Calculated properties

When La4S2TeSeH4 (space group C2/m) is calculated with GGA-PBEsol, the aggregate compressional wave velocity VP is 4.927 km/s, the polycrystalline shear wave velocity is 2.924 km/s and the ΘD (elastic) is 362.3 K. Experiment gives unstrained AgGaS2 (I-42d) a highest zone-centre phonon of 368.3 cm⁻¹ (E(TO) mode). We ran HSE on chalcopyrite AgGaS2 (space group I-42d) ((110) plane strained biaxially by -3%) (remark: without LO-TO splitting) and found that its top zone-centre optical mode is 380 cm-1. We ran MACE-MPA-0 (machine-learned potential) on InGaAl2N4 (space group C2/m) (at 4 GPa) (remark: without LO-TO splitting) and found that its top zone-centre optical mode is 677 cm-1. We ran PET-MAD-S 1.6 (machine-learned potential) on MgAl2Se4 (space group I-42m) and found that its E_f is -1.15 eV atom⁻¹. When ZrNbBi (space group I4/mmm) is calculated with HSE, the bulk modulus B is 121 GPa. When TaV2Ge6 (space group C222) (using the TaNb2Ge6 cell parameters) is calculated with vdW-DF3-opt1, the D(E) averaged from about 0.2 eV below to about 0.2 eV above EF is 0.550 states/eV per atom. Experimentally, AlAs (F-43m) has a smallest direct gap of 3.02 eV (at room temperature). We ran PBEsol+D3(BJ) on AlAs (space group Pa-3) and found that its theoretical lowest direct bandgap is 0.391 eV. We ran GGA-PBEsol on Ga4Te5S (space group Cm) (remark: doubtful) and found that its static relative permittivity is 11.0.